{"formula": "orthorhombic ordered Hf0.5Ti0.5Si2", "sg": "Amm2", "xc": "PET-OMAD-S (machine-learned potential)", "remark": "without LO-TO splitting", "highest optical phonon frequency at Γ [1/cm]": 446}
{"formula": "tetragonal Al2CuRu", "sg": "P4/mmm", "xc": "PET-OMAD-S (machine-learned potential)", "remark": "without LO-TO splitting", "highest optical phonon frequency at Γ [1/cm]": 407}
{"formula": "RuCoNiCu", "sg": "I-4m2", "xc": "SevenNet-0 (machine-learned potential)", "remark": "without LO-TO splitting", "highest optical phonon frequency at Γ [1/cm]": 227}
{"formula": "orthorhombic ordered In0.8Ga0.2As", "sg": "Imm2", "xc": "GGA-PBE", "remark": "without LO-TO splitting", "highest optical phonon frequency at Γ [1/cm]": 230, "lab value": "In0.8Ga0.2As (alloy, F-43m): highest zone-centre phonon 250 cm⁻¹ (far-infrared reflectivity)"}
{"formula": "hexagonal ordered Sc2In0.5Ga0.5", "sg": "P-6m2", "xc": "GGA-PBE", "remark": "without LO-TO splitting", "highest optical phonon frequency at Γ [1/cm]": 241}
{"formula": "tetragonal Ru2NbTi", "sg": "P4/mmm", "xc": "PET-OMat-S (machine-learned potential)", "remark": "without LO-TO splitting", "highest optical phonon frequency at Γ [1/cm]": 290}
{"formula": "Cd3F2Br4", "sg": "I4/mmm", "xc": "GGA-PBE", "remark": "without LO-TO splitting", "highest optical phonon frequency at Γ [1/cm]": 449}
{"formula": "trigonal Ga2InAs2Sb", "sg": "P3m1", "xc": "GGA-PBE", "remark": "without LO-TO splitting", "highest optical phonon frequency at Γ [1/cm]": 235}
{"formula": "monoclinic CuAgCo2", "sg": "Cm", "xc": "SevenNet-0 (machine-learned potential)", "remark": "doubtful: it relaxed to a cell whose proportions differ from the given one's by over 8%; without LO-TO splitting", "highest optical phonon frequency at Γ [1/cm]": 245}
{"formula": "monoclinic Hf2In2O7", "sg": "C2/m", "xc": "SevenNet-l3i5 (machine-learned potential)", "remark": "without LO-TO splitting", "highest optical phonon frequency at Γ [1/cm]": 876}
{"formula": "orthorhombic AuCoSi2", "sg": "Pmn2_1", "xc": "SevenNet-l3i5 (machine-learned potential)", "remark": "without LO-TO splitting", "highest optical phonon frequency at Γ [1/cm]": 363}
{"formula": "tetragonal CuYAsP", "sg": "P4/nmm", "xc": "PET-OMAD-S (machine-learned potential)", "remark": "without LO-TO splitting", "highest optical phonon frequency at Γ [1/cm]": 294}
{"formula": "trigonal PbTaPCl", "sg": "P3m1", "xc": "PBE+D3(BJ)", "remark": "without LO-TO splitting", "highest optical phonon frequency at Γ [1/cm]": 442}
{"formula": "tetragonal Al2NiRu", "sg": "P4/mmm", "xc": "GGA-PBE", "remark": "without LO-TO splitting", "highest optical phonon frequency at Γ [1/cm]": 372}
{"formula": "orthorhombic MoWTaTi", "sg": "Cmm2", "xc": "EAM (force field)", "remark": "without LO-TO splitting", "highest optical phonon frequency at Γ [1/cm]": 270}
{"formula": "trigonal ZnHg2S2Se", "sg": "P3m1", "xc": "Stillinger-Weber (force field)", "remark": "without LO-TO splitting", "highest optical phonon frequency at Γ [1/cm]": 420}
{"formula": "rhombohedral ZnGeN2", "sg": "R3m", "xc": "MACE-MPA-0+D3(BJ) (machine-learned potential)", "remark": "without LO-TO splitting", "highest optical phonon frequency at Γ [1/cm]": 729, "lab value": "ZnGeN2 (Pna21): highest zone-centre phonon 785.9 cm⁻¹ (single crystal, polarized micro-Raman)"}
{"formula": "tetragonal NiFeMn", "sg": "I4mm", "xc": "MEAM (force field)", "remark": "not the ground state; without LO-TO splitting", "highest optical phonon frequency at Γ [1/cm]": 245}
{"formula": "orthorhombic SnCu2Au", "sg": "Ama2", "xc": "PET-OMAD-S (machine-learned potential)", "remark": "without LO-TO splitting", "highest optical phonon frequency at Γ [1/cm]": 195}
{"formula": "Ti3MoN2", "sg": "Imm2", "xc": "MACE-MPA-0 (machine-learned potential)", "remark": "without LO-TO splitting", "highest optical phonon frequency at Γ [1/cm]": 566}
{"formula": "tetragonal InAgSe2", "sg": "P4/nmm", "xc": "GGA-PBEsol", "remark": "without LO-TO splitting", "highest optical phonon frequency at Γ [1/cm]": 183, "lab value": "InAgSe2 (I-42d): highest zone-centre phonon 219 cm⁻¹ (single crystal, polarised far-infrared reflectivity at room temperature)"}
{"formula": "orthorhombic Sc2YN3", "sg": "Immm", "xc": "PET-MAD-S 1.6 (machine-learned potential)", "remark": "without LO-TO splitting", "highest optical phonon frequency at Γ [1/cm]": 542}
{"formula": "hexagonal ordered InSe0.5S0.5", "sg": "P6_3mc", "xc": "PET-OMat-S+D3(BJ) (machine-learned potential)", "remark": "without LO-TO splitting", "highest optical phonon frequency at Γ [1/cm]": 269}
{"formula": "TiCrH", "sg": "Amm2", "xc": "MACE-MPA-0 (machine-learned potential)", "remark": "without LO-TO splitting", "highest optical phonon frequency at Γ [1/cm]": 1589}